DFT results

AuCu₂NiSn₂ (100) in C2/m, film thickness 19.5 Å
functional: GGA-PBEsol
surface energy γ: 0.94 J/m²

HfTiS4 in P21, (100) surface, 17.4 Å film
functional: HSE
surface energy γ: 0.49 J/m²

MgPbSSe in P2/m, neutral Mg_{Pb} defect (next to 2 S and 4 Se), 32-atom host supercell, chemical potentials taken from the elemental phases
functional: HSE
remark: doubtful: it includes the strain energy of another functional's geometry
E_form: -1.63 eV

PdS in P63/mmc, (11-20) surface, 5.4 Å film
functional: GGA-PBEsol
mean nearest-neighbor separation: 2.395 angstrom
distance between the top and bottom atomic planes of the slab: 3.497 angstrom
minimum distance between any two atoms: 2.394 angstrom

LuNbO₄ (001) in C2/m, film thickness 6.7 Å
functional: HSE
VBM depth below vacuum: 8.26 eV

CoPS (010) in P2₁/c, film thickness 5.3 Å
functional: HSE
VBM depth below vacuum: 5.55 eV

La₄PtSeS₂ in P2/m, P_{Se} defect, substituted fraction x = 1/4
functional: GGA-PBEsol
energy of substitution: 0.89 eV

FePtMn₂Ni₄ in Amm2
functional: r²SCAN
near-Fermi-level density of states (DOS, window half-width ≈ 0.4 eV): 0.582 states/eV per atom
spin polarization near the Fermi level: -41.40 %
largest single-site spin moment (m_max): 3.670 μB

Tl4PbTe3 in I4/mcm, Cl substituting for Te (8-fold site), 1 in 12
functional: BLYP
remark: doubtful: it includes the strain energy of another functional's geometry
energy of substitution: -0.75 eV

TiAu2 in I4/mmm, (101) surface, 6.3 Å film
functional: vdW-DF2
net spin moment: 0.33 μB per atom

Y₆MnAs₂ (101̄0) in P6̄2m, film thickness 13.5 Å
functional: GGA-PBEsol
net spin moment: 0.03 μB per atom

Hf₃VS₂Se₆ in Cm, 2D sheet, 1 ML
functional: r²SCAN+D3(BJ)
mean nearest-neighbor separation: 2.545 angstrom
distance between the outermost atomic planes: 3.169 angstrom
unit-cell edge length a: 3.681 angstrom
unit-cell edge length b: 12.59 angstrom

Ti4CoZn3 in P4/mmm, (110) surface, 6.4 Å film
functional: HSEsol
net spin moment: 0.42 μB per atom

LaPtBi in P63mc, (11-20) surface, 9.4 Å film
functional: HSE
VBM depth below vacuum: 4.07 eV

Ti₃Te (111) in Pm3̄m, film thickness 7.1 Å
functional: r²SCAN+SOC
near-Fermi-level density of states (DOS, window half-width ≈ 0.2 eV): 1.454 states/eV per atom

HfZrTi₂N₄ (110) in P4mm, film thickness 4.4 Å
functional: DFT-LDA
near-Fermi-level density of states (DOS, window half-width ≈ 0.2 eV): 0.503 states/eV per atom

MoAl₂ in Cmcm, neutral Al_{Mo} defect, Al-rich case, periodic cell with 36 atoms
functional: DFT-LDA
remark: doubtful: it includes the strain energy of another functional's geometry
E_form: 0.31 eV

MnHgC₄N₄S₄ in P1, neutral Vac_{N} defect, 28-atom host supercell, chemical potentials taken from the elemental phases
functional: HSE
remark: doubtful: it includes the strain energy of another functional's geometry
E_form: 3.69 eV

Ba₂CaPt₇Al₂ in C2/m, Ga_{Al} defect, substituted fraction x = 1/6
functional: r²SCAN
energy of substitution: 0.64 eV

TiCo₄Ni₄ in I4/mmm
functional: GGA-PBEsol
mean atomic volume: 10.7 Å³/atom

CsRbIn₂O₂ (010) in Cm, film thickness 7.1 Å
functional: GGA-PBEsol
remark: doubtful: the cells may differ in a second way, such as a distortion that only some of them made, so their differences needn't come from the stated change
VBM depth below vacuum: 3.40 eV

Y₂Sc₄InN₇ in Imm2, neutral In_{Y} defect (site 2 of 2), supercell of 28 atoms
functional: r²SCAN
mean radial shift ⟨Δr⟩ of the defect's first neighbours (negative if inward): 0.000 angstrom
maximum host-atom displacement Δr_max: 0.026 angstrom

BaZnGa in P63/mmc, (11-20) surface, 8.7 Å film
functional: rev-vdW-DF2
near-Fermi-level density of states (DOS, window half-width ≈ 0.2 eV): 1.070 states/eV per atom

Zr₃Au₂In in P4/mmm, neutral Vac_{Zr} defect (next to 8 Au and 4 Zr), 24-atom host supercell, chemical potentials taken from the elemental phases
functional: HSE
remark: doubtful: it includes the strain energy of another functional's geometry
E_form: 2.12 eV

wolframite-type ScNbO₄ (110), film thickness 3.7 Å
functional: GGA-PBEsol
VBM depth below vacuum: 7.00 eV

ordered AuBr₀.₅I₀.₅, S_{I} defect in a sheet, substituted fraction x = 1/9
functional: HISS
remark: doubtful
electron affinity: 4.67 eV

orthorhombic CuGeO₃, Bi_{Ge} defect, with 25% bismuth
functional: r²SCANh
remark: not the ground state; doubtful: the moment doesn't fit the electron count, so bands are partly filled on this k-mesh
calculated maximum bandgap in the neighbourhood of the Fermi energy: 0.273 eV
calculated energy separation between the highest filled and lowest empty states: 0.000 eV
net spin magnetic moment per cell: 3.498 μB
largest single-site spin moment (m_max): 0.707 μB
experimental value: undoped CuGeO3 (orthorhombic chain germanate, Pmma): band gap 3.5 eV (optical absorption)

CsMgTlCl6 in P312
functional: HSE
calculated electronic band gap: 3.76 eV

NiPdZn₁₀ in Imm2
functional: WC
remark: doubtful: it includes the strain energy of another functional's geometry
energy relative to the composition-weighted average of PdZn₅ and NiZn₅ in their P6̄2m forms: 1.419 meV/atom

FeP₄, (110)-oriented slab, thickness: approx. 9 Å
functional: r²SCAN
VBM depth below vacuum: 5.53 eV

TaTiMoAl8Ni in P3m1
functional: DFT-LDA
remark: doubtful: it includes the strain energy of another functional's geometry
energy relative to the composition-weighted average of Ta₂MoAl₈Ni and Ti₂MoAl₈Ni in their P3m1 forms: -6.412 meV/atom

GaP, W_{Ga} defect, substituted fraction x = 1/16
functional: r²SCAN
net spin magnetic moment per cell: 1 μB
largest single-site spin moment (m_max): 0.545 μB